DFT results

CoCuNiPt (P4mm) by PET-OMat-S (machine-learned potential) → B0 186 GPa
C₂GaTa (P6₃mc) by PET-OMAD-S (machine-learned potential) → B0 165 GPa
Ge₂SnTa (P3m1) by PET-OMAD-S (machine-learned potential) → B0 55 GPa
BrCuILi (P3m1) by PBEsol → B0 29 GPa
HfTa3C4 (Pm-3m), on the lattice of Ta3NbC4 by PBE → B0 334 GPa
Co2PtNi9 (P4/mmm) by MACE-MPA-0 (machine-learned potential) → B0 222 GPa
Ti2TaMoSi4 (Pmm2) by PET-OMat-S (machine-learned potential) → B0 158 GPa
O₆PbSrZr₂ (Fm3̄m) by PBEsol → B0 169 GPa
Re₂Si (I4/mmm) by PET-OMAD-S (machine-learned potential) → B0 301 GPa
copper (Cu) by AM05 → B0 164 GPa [measured: bulk modulus = 136.2 GPa (fcc, 300 K, electromagnetic acoustic resonance)]
wurtzite zinc selenide (P6₃mc), started as wurtzite by SevenNet-0+D3(BJ) (machine-learned potential) → B0 64 GPa [measured: ZnSe (F-43m): bulk modulus = 64.9 GPa (polycrystal, ultrasonic pulse-echo overlap)]
wurtzite silicon carbide, started as wurtzite by PET-OMat-S (machine-learned potential) → B0 209 GPa [measured: SiC (3C, F-43m): bulk modulus = 227 GPa (Raman)]
LaNaO₆Ta₂ (P4/mmm) by SevenNet-l3i5 (machine-learned potential) → B0 187 GPa
InBNSb (P3m1) by PBE+D3(BJ) → B0 91 GPa
aluminum nitride (AlN) by r2SCAN+D3(BJ) → B0 216 GPa [measured: bulk modulus = 205 GPa]
InN₃Sc₂ (Immm), on the lattice of YSc2N3 by PBE → B0 149 GPa
Cu₄Ga₃O₈Sc (P3̄m1) by SevenNet-l3i5 (machine-learned potential) → B0 151 GPa
Au₄In₇Sb (Amm2) by PET-OMAD-S (machine-learned potential) → B0 70 GPa
cubic cesium iodide by LDA → B0 17 GPa [measured: bulk modulus = 12.4 GPa (single crystal, 295 K, from single-crystal elastic constants)]
Hg₂STe₂Zn (P3m1) by PET-OMat-S (machine-learned potential) → B0 39 GPa
In2GeHfO7 (Cm) by SevenNet-0 (machine-learned potential) → B0 111 GPa
PZT 50/50 (Pb₂ZrTiO₆) (Pmm2) by MACE-MPA-0 (machine-learned potential) (remark: doubtful: it relaxed to a cell whose proportions differ from the given one's by over 8%) → B0 64 GPa [measured: PbZr0.5Ti0.5O3 (alloy): bulk modulus = 76 GPa (ceramic, sample possibly porous)]
MoSe₈TaW₂ (Pmm2) by GFN1-xTB (tight binding) → B0 53 GPa
titanium (Ti) (Fm3̄m) by PBEsol → B0 116 GPa [measured: Ti (P63/mmc): bulk modulus = 108 GPa (polycrystal, annealed, commercial purity)]